Calculated properties

BaPbTiSnO6 in Imm2 by vdW-DF => volume 16 Å³ per atom
ordered Si0.5Sn0.25Ge0.25 in Pmm2 by DFT (PBE) => volume 25 Å³ per atom
C1 Hf1 N2 Ti2 in Imm2 by DFT (PBEsol) => volume 10 Å³ per atom
Al5AsSb4 in R3m by DFT (PBEsol) => volume 28 Å³ per atom
bcc ruthenium by DFT (PBE) => volume 14 Å³ per atom [measured: Ru (P63/mmc): volume 13.57 Å³/atom (diffraction)]
Ge1 Mg1 S4 Zn1 in Imma by DFT (LDA) => volume 19 Å³ per atom
ordered Sn0.2Si0.8C in Cm by PET-OMAD-S (machine-learned potential) => volume 11 Å³ per atom
demicheleite-(I) (bismuth sulfoiodide) in Pnma by DFT (PBEsol) => volume 30 Å³ per atom [measured: volume 29.62 Å³/atom (diffraction)]